DFT results

Formula, Symmetry, Case, Functional, Result, lab value
alpha-copper metavanadate, -, -, DFT-LDA, lattice parameter a 3.537 Å; cell length b 4.794 Å; c lattice constant 6.245 Å; calculated density 4.719 g/cc; average distance from each atom to its closest neighbor 1.734 Å; shortest interatomic distance 1.661 Å, -
Be4PdZn, F-43m, "Ni incorporated on the Zn sublattice (Ni_Zn), 1 in 4", DFT (PBE), lattice parameter a 6.155 Å; average nearest-neighbor distance at the 16-coordinate dopant site 2.542 Å; change in cell volume per atom -1.504 %, -
Ruddlesden–Popper potassium tetrafluoronickelate(II), -, -, DFT (PBEsol), lattice parameter a 3.983 Å; c lattice constant 12.96 Å, "a = 4.01, c = 13.087 Å (298 K, powder X-ray diffraction)"
HfZrO4, P-4m2, "N substituting for O (next to 2 Hf), 1 in 16", DFT (PBE), lattice parameter a 3.636 Å; c lattice constant 5.228 Å; average nearest-neighbor distance at the 2-coordinate dopant site 2.097 Å; change in cell volume per atom 0.723 %, -